Computed values

compound	space group	case	functional	result	measured
Ni2In3	P-3m1	(0001) surface, 15.8 Å film	MACE-MPA-0 (machine-learned potential)	surface energy 0.89 J/m2	-
orthorhombic MgGeN<sub>2</sub>	-	-	HSE03	computed VBM–CBM gap 3.88 eV	MgGeN2 (Pna21): band gap 4.28 eV (film, optical transmittance)